DFT results

MgPbPAs in R3m, on the lattice of MgGePAs / DFT (PBEsol) / density of states within about 0.2 eV of the Fermi energy 0.169 states/eV per atom / mean Fermi velocity ⟨v_F⟩ 3.706 10⁵ m/s
GaIn₂P₂Sb in P3m1 / DFT (PBE) (remark: doubtful: it includes the strain energy of another functional's geometry) / E_f -0.19 eV per atom
W4S5Te3 in Cm, -2.4% biaxial strain in the (100) plane / PBE+D3(BJ) / atomic volume 19.3 Å³ per atom
cubic BaSnO3 in Pm-3m / DFT (PBEsol) (remark: doubtful: the gap is so narrow that the bands may be crossed or inverted) / calculated minimum direct energy gap 0.541 eV [expt.: smallest direct gap 3.1 eV (cubic perovskite, single crystal, optical transmission)]
InSbSe₃, sheet, fixed BiSbSe₃ cell / DFT (PBEsol) / calculated minimum direct energy gap 1.140 eV
L12 GeNi₃, external pressure of 6 GPa / PET-OMAD-S (machine-learned potential) / atomic volume 10.6 Å³ per atom
AlGaO₄Zn in Imma, (100) plane strained biaxially by +1.5% / DFT (r2SCAN) / atomic volume 10.1 Å³ per atom
OSe₃W₂, sheet / DFT (PBEsol) / direction-averaged hole mass m_h (harmonic mean) 3.542 m_0
AuCs₂I₆Lu in P4/mmm / PET-OMat-S (machine-learned potential) / atomic volume 46.9 Å³ per atom
SeTeW, sheet, +0.75% uniaxial strain along the shortest lattice vector / CHGNet 0.3.0 (machine-learned potential) (remark: without LO-TO splitting) / highest Γ-point phonon frequency 237 cm^-1
Te₂W, sheet, -1.5% uniaxial strain along the shortest lattice vector / DFT (PBEsol) / CBM depth below vacuum 3.50 eV
GaS₂SbTe in Imm2 / DFT (LDA) (remark: doubtful: it includes the strain energy of another functional's geometry) / E_f -0.19 eV per atom
BNaO₂ in Amm2 / DFT (PBE) / E_f -2.07 eV per atom [expt.: BNaO2 (R-3c): formation enthalpy -234 kcal/mol (polycrystal, 298 K, solution calorimetry)]
C₆GeSi₅ in P3m1 / DFT (LDA) / conduction-band effective mass 0.47 m_0
O₆Pr₂TiZn in Fm3̄m / DFT (r2SCAN) / Fermi-level density of states 2.151 states/eV per atom / degree of spin polarisation around E_F 100 % / largest atomic spin magnetic moment 1.978 μB
AgC₁₂Li in P6/mmm / MACE-MPA-0 (machine-learned potential) (remark: doubtful: it relaxed to a cell whose proportions differ from the given one's by over 8%) / lowest zone-centre optic mode frequency (negative when imaginary) -242.0 cm^-1
K₂MnS₂ in Ibam, under uniaxial strain of +0.8% in the [100] direction / DFT (PBEsol) / calculated E_gap 0.70 eV
m-HfO₂ / DFT (r2SCAN) (remark: doubtful: it includes the strain energy of another functional's geometry) / energy difference ΔE with respect to the fluorite structure -84.11 meV/atom
ordered Ta₀.₅Nb₀.₅N in P6̄m2, (112̄0) plane strained biaxially by +3% / DFT (PBE) / lowest zone-centre optic mode frequency (negative when imaginary) 129.2 cm^-1
CrFeCoSi in F-43m, at 20 GPa / DFT (PBE) / density of states within about 0.2 eV of the Fermi energy 0.879 states/eV per atom / mean Fermi velocity ⟨v_F⟩ 1.733 10⁵ m/s / degree of spin polarisation around E_F 9.93 % / largest atomic spin magnetic moment 2.072 μB
YCrGe3 in P63/mmc / DFT (PBEsol) / atomic volume 17.4 Å³ per atom
A-type O₃Y₂, (101̄0) plane strained biaxially by -1% / DFT (PBEsol) / cell length c 5.725 Å / ρ 5.702 g/cc / average nearest-neighbor distance 2.251 Å / minimum first-shell coordination distance d_min of O 2.186 Å / maximum distance from O to its first-shell neighbors 2.596 Å / lattice strain perpendicular to the (101̄0) planes 1.298 % [expt.: unstrained O3Y2 (bcc, Ia-3): density 5.03 g/cm³]
TiO2 in Fd-3m / DFT (LDA) / bulk modulus B 101 GPa [expt.: TiO2 (rutile, P42/mnm): bulk modulus 210 GPa]
GePd₃Si₂Ti₃ in P6̄2m / DFT (LDA) / atomic volume 14.4 Å³ per atom
rock salt AlN, (111) plane strained biaxially by -1% / DFT (PBE) / ε_∞ (isotropic average) 4.994 / directionally averaged long-wavelength refractive index 2.235 / Δn (n_e − n_o) 0.016 [expt.: unstrained AlN (P63mc): electronic permittivity 4.6, refractive index 2.11 (at 1550 nm, 300 K)]
ordered In₀.₅Ga₀.₅P in P4̄m2 / GFN1-xTB (tight binding) / atomic volume 24.1 Å³ per atom
Cd₂Te₃Zn in Imm2, uniaxial strain ∥ [001]: +1.5%, transverse dimensions constant / MACE-MPA-0 (machine-learned potential) / lowest zone-centre optic mode frequency (negative when imaginary) 36.60 cm^-1
AlC₂Ti₃ MAX phase, (0001) biaxial strain, ε_∥ = -3%, ε_⊥ = 0 / DFT (r2SCAN) (remark: doubtful: the average over energy may be far from the value at the Fermi level itself, and can even change the other way) / density of states within about 0.4 eV of the Fermi energy 0.306 states/eV per atom
Ag₃Cu₃Sn₂ in Pmm2 / DFT (PBEsol) / E_f 0.03 eV per atom
tetragonal MoO₂ / DFT (LDA) / Fermi-level density of states 1.037 states/eV per atom / degree of spin polarisation around E_F 39.03 % / largest atomic spin magnetic moment 1.005 μB
hcp Ta / WC / calculated E_gap 0.00 eV [expt.: Ta (Im-3m): band gap 0 eV (a metal, no gap)]
ordered CuCoAs₀.₅Sb₀.₅ in P4mm, under uniaxial strain of -0.75% in the [110] direction / DFT (PBE) / atomic volume 14.5 Å³ per atom